DFT results

antifluorite Be$_{2}$C was studied in BLYP, where its cell volume per atom equals 6.8 Å³/atom. In experiments on Be2C (Fm-3m), the volume is 6.77 Å³/atom (diffraction). C15 LaRh$_{2}$ was studied in B3LYP, where its net magnetic moment μ equals 0.00 μB/atom. Within RPBE, tetragonal NaBH$_{4}$ (#137) is found to have a cell volume per atom of 10.2 Å³/atom. Within r2SCAN0, Hf$_{2}$InC MAX phase is found to have a ΔH$_{f}$ of -0.89 eV atom⁻¹. Within G0W0@r2SCAN, IrS2 (Pnma) (on the r2SCAN structure) is found to have a calculated direct band gap of 1.13 eV. In experiments on it, the optical gap is 0.9 eV (298 K). Within DFT-r2SCAN, alpha-La$_{2}$S$_{3}$ is found to have a cell volume per atom of 25.2 Å³/atom. Measurements on it find a volume of 25.78 Å³/atom (diffraction). Within HSE06+D3, NbS$_{2}$Cl$_{2}$ (#12) is found to have a unit cell dimension a of 6.168 angstrom, a lattice parameter b of 10.979 angstrom, a length of lattice vector c of 6.522 angstrom and a β angle of 111.11 deg. In the lab, it shows a = 6.278, b = 11.091, c = 6.693 Å (crystal structure determination, on the paper's own axes). Within HSEsol, TlAsSe2 (No. 14) is found to have a calculated direct band gap of 1.41 eV. Within DFT (LDA), GdAl2 (Fd-3m) is found to have an effective isotropic shear modulus μ of 67.4 GPa, a polycrystalline Young's modulus E of 160 GPa, a polycrystalline Poisson's ratio ν of 0.187, an elastic constant C$_{11}$ of 180 GPa, an elastic constant C$_{12}$ of 37.6 GPa and an elastic constant C$_{13}$ of 37.6 GPa. In the lab, GdAl2 (Fd-3m) shows a C11 of 169.3 GPa (4 K, measured elastic constants) and a C12 of 34.92 GPa (4 K, measured elastic constants). cubic BAs (F-43m) was studied in PBE+D3, where its electronic dielectric constant equals 9.74. KPb$_{2}$Cl$_{5}$ (#14) was studied in revPBE+D3 (remark: it relaxed far from the starting structure), where its elastic constant C$_{33}$ equals 37.3 GPa, its elastic constant C$_{44}$ equals 13.0 GPa and its elastic constant C$_{66}$ equals 15.7 GPa. Within DFT-HSE06, Eu$_{2}$O$_{2}$(SO$_{4}$) (#15) is found to have a θ$_{D}$ of 393 K. As measured, Eu2O2(SO4) (C2/c) has a Debye temperature of 360 K (powder, calorimetric, common value for Y, La, Eu compounds, ±50 K). Within r2SCAN with independent particles and HSE06's gap, where absorption reaches 1 per μm, orthorhombic ZnSiN2 (Pna21) (on the r2SCAN structure) (remark: by direct transitions alone, 0.39 eV above the indirect gap) is found to have a calculated optical (excitonic) gap of 5.25 eV. orthorhombic Cr$_{3}$C$_{2}$ was studied in optB86b-vdW, where its Cr spin moment equals 0.00 Bohr magnetons and its C spin moment equals 0.00 Bohr magnetons. Within revPBE+D3, cubic Laves phase LaIr$_{2}$ is found to have a cell volume per atom of 18.5 Å³/atom. In the lab, it shows a volume of 18.92 Å³/atom (diffraction). paratellurite (TeO$_{2}$) was studied in PBE+D3 (remark: of the electrons alone, at long wavelengths), where its optical index n equals 2.43 and its birefringence Δn equals 0.166. Measurements on it find a refractive index of 2.41 (paratellurite, single crystal) and a size of the birefringence of 0.16 (paratellurite, single crystal, at 589 nm). Cr3Ir (Pm-3n) was studied in revPBE, where its longitudinal wave velocity v$_{l}$ equals 5.53 km/s, its transverse speed of sound equals 3.06 km/s and its θ$_{D}$ equals 431 K. Experiment gives it a Debye temperature of 449 K (calorimetric, specific heat). hexagonal Fe$_{2}$P was studied in HSEsol, where its Fe spin moment equals 2.98 Bohr magnetons. In experiments on Fe2P (P-62m), the ordered moment is 2.2 μB (for Fe, the largest, at the site with five P neighbours, by neutron diffraction). rutile SnO2 (P42/mnm) (on the r2SCAN structure) was studied in G0W0@r2SCAN, where its calculated direct band gap equals 3.36 eV. In experiments on SnO2 (P42/mnm), the band gap is 3.47 eV (298 K). Within B3LYP, Bi$_{2}$CdS$_{4}$ (#12) is found to have a cell volume per atom of 28.0 Å³/atom. Within DFT-PBEsol, TiAu2 (I4/mmm) is found to have a Ti spin moment of 0.35 Bohr magnetons. hexagonal Laves phase CaMg$_{2}$ was studied in r2SCAN+D4, where its ΔH$_{f}$ equals -0.14 eV atom⁻¹. When it is measured, the formation enthalpy is -39.4 kJ/mol (by acid solution calorimetry). Within r2SCANh, half-Heusler TiCoSb (F-43m) is found to have an elastic constant C$_{33}$ of 305 GPa, an elastic constant C$_{44}$ of 78.5 GPa and an elastic constant C$_{66}$ of 78.5 GPa. Os (#194) was studied in MS2, where its unit cell dimension a equals 2.722 angstrom and its length of lattice vector c equals 4.299 angstrom. As measured, Os (P63/mmc) has a = 2.735, c = 4.319 Å (hexagonal, 298 K).